{"compound": "strontium zinc oxide", "space_group": "No. 62", "method": "r²SCAN+rVV10", "volume [Å³/atom]": 13.6, "observed": "volume 13.90 Å³/atom (diffraction)"}
{"compound": "bromine nitrate", "space_group": "No. 4", "method": "r²SCAN+D4", "density [g/cm³]": 2.73, "energy above competing phases [meV/atom]": 68}
{"compound": "hafnium monohydride", "space_group": "No. 129", "method": "r2SCAN", "density [g/cm³]": 11.95, "cohesive energy [eV/atom]": 4.74, "states at Fermi level [per eV per atom]": 0.49}
{"compound": "magnesium phosphide", "space_group": "No. 115", "method": "HSE06", "net magnetic moment [μB/atom]": 0.00}
{"compound": "Rb4ZnSb2", "space_group": "No. 166", "system": "element: Zn", "method": "r²SCAN+rVV10", "field gradient Vzz at Zn [10²¹ V/m²]": -14.17, "asymmetry η of the gradient at Zn": 0.00, "quadrupole coupling of ⁶⁷Zn [MHz]": 41.79, "frequency of ⁶⁷Zn's highest NQR line [MHz]": 12.54}
{"compound": "TbSc4S5", "space_group": "No. 87", "method": "r²SCAN with the coupling to phonons", "Sommerfeld coefficient γ in r2SCAN [mJ/(mol K²)]": 23.83}
{"compound": "Sb4S5I2", "space_group": "No. 5", "method": "r²SCAN+rVV10", "density [g/cm³]": 4.63, "cohesive energy [eV/atom]": 2.99}
{"compound": "Zr6RuAs2", "space_group": "No. 189", "method": "r2SCAN", "density [g/cm³]": 7.41, "energy above competing phases [meV/atom]": 62, "cohesive energy [eV/atom]": 5.95, "states at Fermi level [per eV per atom]": 1.09}
{"compound": "SrBiI", "space_group": "No. 129", "method": "r²SCAN+rVV10", "lowest optical vibration at Γ [cm⁻¹]": -102, "highest vibration at Γ, without the longitudinal shift [cm⁻¹]": 128}
{"compound": "BaThO3", "space_group": "R-3", "system": "temperature: 300", "method": "Boltzmann equation in PET-OMat, on a structure that the potential relaxed and DFT didn't", "share of the lattice thermal conductivity that is tunnelling between modes at 300 K by the Boltzmann equation in a learned potential [%]": 6, "share of the heat-carrying phonons' scattering that is by four-phonon collisions at 300 K by the Boltzmann equation in a learned potential [%]": 6, "free path beyond which half of the heat is carried at 300 K by the Boltzmann equation in a learned potential [nm]": 42.8}
{"compound": "LuRhO3 perovskite", "method": "r2SCAN", "density [g/cm³]": 9.79, "energy above competing phases [meV/atom]": -32, "cohesive energy [eV/atom]": 6.07}
{"compound": "SrGaSi", "space_group": "No. 194", "method": "PBEsol", "logarithmic mean energy of the phonons that couple [meV]": 5.9, "London penetration depth without defects [nm]": 78, "coherence length without defects [nm]": 37, "spread of the superconducting gap over the Fermi surface [%]": 40, "product of λ and the phonons' mean square energy [meV²]": 164}
{"compound": "GaSbO4", "space_group": "P21/c", "method": "HSE06", "volume [Å³/atom]": 10.8}
{"compound": "SnP2S6", "space_group": "C2", "method": "r²SCAN+rVV10", "formation energy [eV/atom]": -0.37}
{"compound": "GeNCl", "space_group": "No. 29", "method": "rev-vdW-DF2", "net magnetic moment [μB/atom]": 0.00}
{"compound": "LaCu4PO", "space_group": "Cmcm", "system": "wavelength: 633, thickness: 10", "method": "r²SCAN+rVV10, for the best-conducting or the mean polarisation", "remark": "above a zero of ε1 at 1.27 eV that is too damped to count", "energy of the lowest plasmon for the best-conducting or the mean polarisation [eV]": 13.91}